- potassium tantalum niobium sulfide (K₂TaNbS₆) in Pmm2: PBE volume 25.5 Å^3/atom
- HfSiGe₂ in R3m: PBE volume 25.3 Å^3/atom
- scandium indium aluminum nitride (Sc₃InAlN₅) in Imm2, -0.75% biaxial strain parallel to (001): PBE volume 11.2 Å^3/atom
- zinc-blende HgSe in F-43m, -0.75% biaxial strain in the (001) plane: PBEsol volume 28.9 Å^3/atom; vs experiment: unstrained HgSe (F-43m): volume 27.98 Å³/atom (diffraction)
- bromargyrite (silver bromide), +1% biaxial strain parallel to (111): GFN1-xTB (tight binding) volume 25.2 Å^3/atom; vs experiment: unstrained AgBr (Fm-3m): volume 24.04 Å³/atom (diffraction)
- Mg₄GeSiO₈ in F4̄3m: rigid-ion Morse (force field) volume 10.0 Å^3/atom
- magnesium orthosilicate in P3̄m1, relaxed from P3̄m1: r2SCAN volume 10.4 Å^3/atom; vs experiment: Mg2SiO4 (Pnma): volume 10.37 Å³/atom (298 K, diffraction)
- vanadium pentoxide in Cmmm: PBEsol volume 11.4 Å^3/atom; vs experiment: V2O5 (Pmmn): volume 12.65 Å³/atom (diffraction)